Calculated properties

Compound	Space group	Functional	Volume [Å³ per atom]	measured
NdIrSi₃	I4mm, #107	r2SCAN	17.7	-
Fe₂GaO₂(BO₃)	Pbam, #55	r2SCAN+U	9.9	-
CaZn2As2	P-3m1	rev-vdW-DF2	20.8	volume 21.03 Å³/atom (diffraction)
LaRh₂Zn₄	I4/mmm, #139	r2SCAN	16.3	-
holmium tritelluride (HoTe₃)	Cmcm, #63	r2SCAN+rVV10	29.6	volume 29.07 Å³/atom (300 K, diffraction)
ZrNbSe₄	P2/m, #10	r2SCAN+rVV10	23.6	-
SnGeS4	I-4	r2SCAN	26.5	-
Pd₃Au₂	P2₁/m, #11	r2SCAN	16.0	-
calcium tellurate (CaTeO₄)	Pbcn, #60	r2SCAN	13.8	CaTeO4 (Pna21): volume 16.87 Å³/atom (293 K, diffraction)
La₅Sn₂Ge	Pbam, #55	r2SCAN+rVV10	33.0	-
CsSb2Se4	P-1	r2SCAN+rVV10	31.1	-
PbPtSe	P2₁3, #198	r2SCAN	22.2	-